Simulation summary

| Formula | Space group | Case | Functional | Remark | Result | observed |
|---|---|---|---|---|---|---|
| rocksalt indium arsenide | - | - | rev-vdW-DF2 | doubtful | DOS within ~0.4 eV of E$_F$ 0.564 states/eV per atom | - |
| silver thiophosphate (Ag$_3$PS$_4$) | Pmn2$_1$, No. 31 | substitutional gold impurity at the phosphorus site, 1/4 substitution | HSE12 | - | calculated largest gap near E$_F$ 1.357 eV; calculated HOMO-LUMO gap 0.472 eV | undoped Ag3PS4 (Pmn21): band gap 2.43 eV (powder, diffuse reflectance) |
| RbGaBiH | P3m1, No. 156 | neutral gallium vacancy, pure-element reservoirs, 36-atom supercell | DFT-PBEsol | doubtful | E$_{form}$ 1.27 eV | - |
| PrRuGe | P4/nmm, No. 129 | - | PBEsol+DMFT | - | largest long-lived d-shell local moment in the paramagnetic state 0.078 μB; maximum instantaneous local moment of a d shell 1.482 μB; quasi-particle mass in units of the bare band mass 1.060 | - |
| α-lithium oxide | - | (311) slab, slab thickness = 9.7 Å | HISS | - | valence band maximum below the vacuum level 5.62 eV | - |
| NbW$_3$Te$_8$ | - | two-dimensional crystal | DFT-r2SCAN | - | DOS within ~0.4 eV of E$_F$ 0.323 states/eV per atom | - |
| CoAsS | Pmn21 | (010) surface, 13.6 Å film | PBEsol+DMFT | - | largest long-lived d-shell local moment in the paramagnetic state 0.309 μB; maximum instantaneous local moment of a d shell 1.429 μB; quasi-particle mass in units of the bare band mass 1.435 | - |
| MgZn3Te4 | Amm2 | Cd substituting for Zn (site 1 of 2), 5.56% Cd | DFT-HSE06 | - | calculated largest gap near E$_F$ 2.146 eV; calculated HOMO-LUMO gap 2.146 eV | undoped MgZn3Te4 (alloy, F-43m): band gap 2.4 eV (UV-vis-NIR transmittance) |
| iron trigallide (FeGa$_3$) | P4$_2$/mnm, No. 136 | substitutional tantalum impurity at the iron site, 1/8 substitution | r2SCAN+rVV10 | doubtful | substitution energy 1.69 eV | - |
| CsRb$_3$F$_8$ | Immm, No. 71 | - | DFT-r2SCAN | - | Debye temperature (elastic) 221.9 K | - |
| Sc7P3 | P63mc | W substituting for Sc (site 1 of 3), 1 in 28 | DFT-HSE06 | - | substitution energy 0.85 eV | - |
| Ta$_3$B$_4$ | Immm, No. 71 | substitutional chlorine impurity at the boron site (9-fold site), 1/20 substitution | DFT-r2SCAN | - | substitution energy 6.41 eV | - |